Calculated properties

When SbB2N3 (Fmm2) is calculated with rev-vdW-DF2, the density is 4.543 g/cm³, the mean distance to the nearest neighbour is 1.561 Å, the lattice constant a is 6.133 Å, the lattice constant b is 8.758 Å, the lattice constant c is 5.047 Å and the mean distance from the Sb site to its 3 nearest neighbours is 2.176 Å.
When FeCuBaYO5 (P4mm) (+3% uniaxial strain parallel to [001]) is calculated with revPBE, the density of states within about 0.2 eV of the Fermi level is 0.213 states/eV per atom, the spin polarisation near the Fermi level is -18.54 % and the largest spin moment on one atom is 3.155 μB.
When ordered AlP0.5As0.5 (P3m1) (+2.4% [0001]/[1-100] shear strain) is calculated with GLLB-SC (remark: doubtful), the mean electron effective mass is 0.37 m_e.
We ran PET-OMAD-S (machine-learned potential) on NiAs-type molybdenum mononitride (P63/mmc) (biaxially strained by +1.5% in the (11-20) plane) and found that its energy relative to the unstrained cell is 8.841 meV/atom and its mean in-plane stress, positive in tension is 9.579 GPa.
We ran GGA-PBE on SrNi5In (Pnma) and found that its formation energy is -0.08 eV/atom.
We ran rSCAN on AgCaAs (P63/mmc) (remark: doubtful: it includes the strain energy of another functional's geometry) and found that its formation energy is -0.85 eV/atom.
We ran GGA-PBEsol on ordered Sn0.5Si2Ge1.5C (Cm) (-1% uniaxial strain parallel to [001]) and found that its density of states within about 0.2 eV of the Fermi level is 0.067 states/eV per atom, its energy relative to the unstrained cell is 1.221 meV/atom and its uniaxial stress, positive in tension is -2.235 GPa.
When SnZrSr2O6 (P4/mmm) is calculated with DFT-LDA, the volume is 13.4 Å³/atom.
We ran r2SCAN meta-GGA on HfGe2SiO8 (C2/m) and found that its formation energy is -2.56 eV/atom.
When LuAlSe3 (C2/m) is calculated with GGA-PBE, the density is 5.938 g/cm³, the mean distance to the nearest neighbour is 2.588 Å, the lattice constant a is 14.09 Å, the lattice constant b is 3.963 Å, the lattice constant c is 9.170 Å and the β of the conventional cell is 106.5 °.
We ran GLLB-SC on SnSSe (Cc) (+0.8% uniaxial strain parallel to [010]) and found that its mean electron effective mass is 0.36 m_e.
We ran GGA-PBE on ordered KTa0.5Nb0.5Se3 (P4/mmm) and found that its density of states within about 0.2 eV of the Fermi level is 0.420 states/eV per atom.
When AlCoFe2 (P4/mmm) (+4.5% [110]/[001] shear strain) is calculated with LAK, the net magnetic moment is 1.70 μB/atom.
We ran SevenNet-l3i5 (machine-learned potential) on beta-Ag2Te (P21/c) (+0.75% biaxial strain in the (001) plane) and found that its energy relative to the unstrained cell is 0.496 meV/atom and its mean in-plane stress, positive in tension is 0.447 GPa.
We ran PET-OMAD-S (machine-learned potential) on Sc2BN3 (C2/m) (remark: without LO-TO splitting) and found that its highest zone-center phonon frequency is 957 cm-1.
We ran SevenNet-0 (machine-learned potential) on ordered PbHf0.5Zr0.5O3 (R3m) and found that its volume is 15.0 Å³/atom.
When ordered Sn0.5Ge0.5 (P3m1) is calculated with WC, the elastic constant C44 is 23.54 GPa, the Poisson's ratio (Hill average) is 0.286, the Vickers hardness (empirical estimate) is 3.860 GPa, the longitudinal speed of sound in a polycrystal is 3.971 km/s, the transverse speed of sound in a polycrystal is 2.173 km/s and the elastic Debye temperature is 233.9 K.
We ran GFN1-xTB (tight binding) on Si3GeSn2 (I-4m2) (at a pressure of 1 GPa) (remark: without LO-TO splitting) and found that its highest zone-center phonon frequency is 377 cm-1.
We ran PET-OMat-S (machine-learned potential) on HfFe2O4 (Fd-3m) and found that its lowest optical phonon at the zone centre (negative if imaginary) is 122.5 cm⁻¹.
We ran DFT-LDA on dyscrasite (Ag3Sb) (Pmm2) (remark: doubtful: it includes the strain energy of another functional's geometry) and found that its formation energy is 0.13 eV/atom. Experimentally, it has a formation enthalpy of 0.841 kJ/mol (298.15 K, solid-state galvanic cell).
We ran PW91 on Ta3CN2 (Pmm2) (-0.8% uniaxial strain along [100]) and found that its theoretical band gap is 0.00 eV.
When NbSiC2 (P63mc) is calculated with PET-OMat-S (machine-learned potential), the shear modulus (Hill average) is 77.70 GPa, the Young's modulus (Hill average) is 204.3 GPa, the elastic constant C11 is 327.0 GPa, the elastic constant C12 is 128.5 GPa, the elastic constant C13 is 83.72 GPa and the elastic constant C33 is 409.8 GPa.
When ordered Na0.5Li0.5LaHf2O6 (P1) is calculated with MACE-MPA-0 (machine-learned potential), the formation energy is -3.46 eV/atom.
We ran GGA-PBEsol on CrN (chromium nitride) (I4/mmm) (biaxially strained by -1% in the (001) plane) (remark: doubtful) and found that its density of states within about 0.4 eV of the Fermi level is 0.657 states/eV per atom.